First-principles data

VYSe2S2 [P-1, No. 2] by r2SCAN+rVV10 => modulus of rigidity (G) 10.6 GPa, E-modulus 27.3 GPa, Poisson's ratio 0.28, mass per unit volume 3.91 g cm⁻³, bulk modulus of elasticity 19.3 GPa, elastic anisotropy (universal index) 2.0
Y8P3NS4 [R-3m, No. 166] by r²SCAN => modulus of rigidity (G) 67.7 GPa, E-modulus 165 GPa, Poisson's ratio 0.22, mass per unit volume 4.67 g cm⁻³, bulk modulus of elasticity 98.2 GPa, elastic anisotropy (universal index) 0.48
CoMg6O8 [Fm-3m, No. 225] by r2SCAN+U => modulus of rigidity (G) 114 GPa, E-modulus 274 GPa, Poisson's ratio 0.20, mass per unit volume 3.81 g cm⁻³, bulk modulus of elasticity 154 GPa, elastic anisotropy (universal index) 0.05
Cu2AgTeS [P2_1/m, No. 11] by r²SCAN => modulus of rigidity (G) 9.3 GPa, E-modulus 26.2 GPa, Poisson's ratio 0.41, mass per unit volume 6.84 g cm⁻³, bulk modulus of elasticity 48.4 GPa, elastic anisotropy (universal index) 6.7
LaRh2PtB [P4/mmm] by r²SCAN => modulus of rigidity (G) 50.5 GPa, E-modulus 138 GPa, Poisson's ratio 0.37, mass per unit volume 11.5 g cm⁻³, bulk modulus of elasticity 178 GPa, elastic anisotropy (universal index) 1.3
Y4CS3 [Cmmm, No. 65] by r²SCAN => modulus of rigidity (G) 69.8 GPa, E-modulus 170 GPa, Poisson's ratio 0.22, mass per unit volume 4.78 g cm⁻³, bulk modulus of elasticity 102 GPa, elastic anisotropy (universal index) 0.43
CaLa14Mg [P4/mmm] by r²SCAN => modulus of rigidity (G) 17.0 GPa, E-modulus 40.3 GPa, Poisson's ratio 0.19, mass per unit volume 5.51 g cm⁻³, bulk modulus of elasticity 21.4 GPa, elastic anisotropy (universal index) 0.83
InBeLa3S7 [P6_3, No. 173] by r²SCAN => modulus of rigidity (G) 30.3 GPa, E-modulus 76.7 GPa, Poisson's ratio 0.26, mass per unit volume 4.54 g cm⁻³, bulk modulus of elasticity 54.0 GPa, elastic anisotropy (universal index) 0.13
PdNiSr6 [P-31c, No. 163] by r²SCAN => modulus of rigidity (G) 10.5 GPa, E-modulus 26.5 GPa, Poisson's ratio 0.26, mass per unit volume 3.39 g cm⁻³, bulk modulus of elasticity 18.1 GPa, elastic anisotropy (universal index) 0.13
half-Heusler titanium cobalt antimonide by r²SCAN => modulus of rigidity (G) 84.9 GPa, E-modulus 215 GPa, Poisson's ratio 0.27, mass per unit volume 7.57 g cm⁻³, bulk modulus of elasticity 154 GPa, elastic anisotropy (universal index) 0.11 [measured: Young's modulus = 196 GPa (sound velocities)]
Ni9WSc2 [P4/mmm, No. 123] by r²SCAN => modulus of rigidity (G) 92.1 GPa, E-modulus 238 GPa, Poisson's ratio 0.29, mass per unit volume 9.17 g cm⁻³, bulk modulus of elasticity 189 GPa, elastic anisotropy (universal index) 0.30
PdVSe4 [Cm] by r2SCAN+rVV10 => modulus of rigidity (G) 17.0 GPa, E-modulus 44.3 GPa, Poisson's ratio 0.30, mass per unit volume 6.14 g cm⁻³, bulk modulus of elasticity 31.6 GPa, elastic anisotropy (universal index) 4.9
Fe2ErGe2 [I4/mmm, No. 139] by r²SCAN => modulus of rigidity (G) 57.1 GPa, E-modulus 147 GPa, Poisson's ratio 0.29, mass per unit volume 8.59 g cm⁻³, bulk modulus of elasticity 116 GPa, elastic anisotropy (universal index) 0.39
Ce2NCl3 [Ibam] by r2SCAN+U => modulus of rigidity (G) 11.5 GPa, E-modulus 31.9 GPa, Poisson's ratio 0.39, mass per unit volume 4.60 g cm⁻³, bulk modulus of elasticity 47.8 GPa, elastic anisotropy (universal index) 23
Y5Si3H [P6_3/mcm, No. 193] by r²SCAN => modulus of rigidity (G) 61.0 GPa, E-modulus 146 GPa, Poisson's ratio 0.20, mass per unit volume 4.52 g cm⁻³, bulk modulus of elasticity 79.7 GPa, elastic anisotropy (universal index) 0.07
ZnRbO [Immm, No. 71] by r2SCAN+rVV10 => modulus of rigidity (G) 9.8 GPa, E-modulus 26.7 GPa, Poisson's ratio 0.36, mass per unit volume 3.79 g cm⁻³, bulk modulus of elasticity 30.2 GPa, elastic anisotropy (universal index) 4.7
Al2Cs2As2O7 [Imm2, No. 44] by r²SCAN => modulus of rigidity (G) 19.9 GPa, E-modulus 52.9 GPa, Poisson's ratio 0.33, mass per unit volume 3.94 g cm⁻³, bulk modulus of elasticity 49.3 GPa, elastic anisotropy (universal index) 1.7
BiZnBa2Sb [Cmc2_1, No. 36] by r2SCAN+rVV10 => modulus of rigidity (G) 17.1 GPa, E-modulus 43.6 GPa, Poisson's ratio 0.28, mass per unit volume 6.06 g cm⁻³, bulk modulus of elasticity 31.6 GPa, elastic anisotropy (universal index) 1.1
antifluorite rubidium(I) oxide by r2SCAN+rVV10 => modulus of rigidity (G) 11.6 GPa, E-modulus 30.8 GPa, Poisson's ratio 0.33, mass per unit volume 4.14 g cm⁻³, bulk modulus of elasticity 30.2 GPa, elastic anisotropy (universal index) 3.5 [measured: density = 4 g/cm³]
MnMgSe2 [P-4m2, No. 115] by r2SCAN+rVV10 => modulus of rigidity (G) 15.8 GPa, E-modulus 43.0 GPa, Poisson's ratio 0.36, mass per unit volume 3.89 g cm⁻³, bulk modulus of elasticity 52.5 GPa, elastic anisotropy (universal index) 1.0
K5CuSb2 [R-3m] by r2SCAN+rVV10 => modulus of rigidity (G) 6.0 GPa, E-modulus 16.2 GPa, Poisson's ratio 0.35, mass per unit volume 2.99 g cm⁻³, bulk modulus of elasticity 18.5 GPa, elastic anisotropy (universal index) 13
CrSO4·3H2O [Cc, No. 9] by r2SCAN+U => modulus of rigidity (G) 17.4 GPa, E-modulus 45.8 GPa, Poisson's ratio 0.32, mass per unit volume 2.41 g cm⁻³, bulk modulus of elasticity 39.4 GPa, elastic anisotropy (universal index) 1.0
Pd5TiGe [P4/mmm, No. 123] by r²SCAN => modulus of rigidity (G) 72.2 GPa, E-modulus 191 GPa, Poisson's ratio 0.32, mass per unit volume 10.1 g cm⁻³, bulk modulus of elasticity 178 GPa, elastic anisotropy (universal index) 0.28
TiFe4Ga [F-43m] by r²SCAN => modulus of rigidity (G) 84.4 GPa, E-modulus 213 GPa, Poisson's ratio 0.26, mass per unit volume 7.39 g cm⁻³, bulk modulus of elasticity 149 GPa, elastic anisotropy (universal index) 0.18